{"compound": "ordered CdGe0.5Si0.5N2", "space_group": "I-42m", "system": "biaxially strained by +1.5% in the (001) plane", "method": "PET-OMAD-S (machine-learned potential)", "volume [Å³/atom]": 13}
{"compound": "Co2ZrSi2", "space_group": "I4/mmm", "system": "biaxially strained by +1.5% in the (100) plane", "method": "GGA-PBEsol", "volume [Å³/atom]": 13}
{"compound": "GaInO3", "space_group": "R3m", "method": "rev-vdW-DF2", "volume [Å³/atom]": 13, "experimental value": "GaInO3 (P63/mmc): volume 11.42 Å³/atom (diffraction)"}
{"compound": "gallium phosphate", "space_group": "I41/a", "system": "under an applied pressure of 6 GPa", "method": "HISS", "volume [Å³/atom]": 10, "experimental value": "GaPO4 (P3121) at ambient pressure: volume 12.74 Å³/atom (293 K, diffraction)"}
{"compound": "Ta2SnO6", "space_group": "C2/c", "method": "MACE-MPA-0 (machine-learned potential)", "volume [Å³/atom]": 13, "experimental value": "Ta2SnO6 (Cc): volume 12.85 Å³/atom (diffraction)"}
{"compound": "Zr2CoNiSi2", "space_group": "C2/m", "system": "+1.5% uniaxial strain along [100]", "method": "GGA-PBEsol", "volume [Å³/atom]": 15}
{"compound": "CsCl-type magnesium oxide", "method": "rigid-ion Morse (force field)", "volume [Å³/atom]": 9, "experimental value": "MgO (Fm-3m): volume 9.34 Å³/atom (diffraction)"}
{"compound": "In5N2As2Sb", "space_group": "R3m", "method": "r²SCAN", "volume [Å³/atom]": 24}
{"compound": "Mn3Ge", "space_group": "Pm-3m", "system": "uniaxially strained by +3% along [001]", "method": "WC", "volume [Å³/atom]": 12}
{"compound": "RbRuTe2", "space_group": "C2/c", "system": "under an applied pressure of 1.5 GPa", "method": "GGA-PBEsol", "volume [Å³/atom]": 30}
{"compound": "LiScRhSb", "space_group": "F-43m", "method": "SevenNet-0 (machine-learned potential)", "volume [Å³/atom]": 17}
{"compound": "ordered PbCd3Se2Te1.5S0.5", "space_group": "Fmm2", "method": "GGA-PBEsol", "volume [Å³/atom]": 32}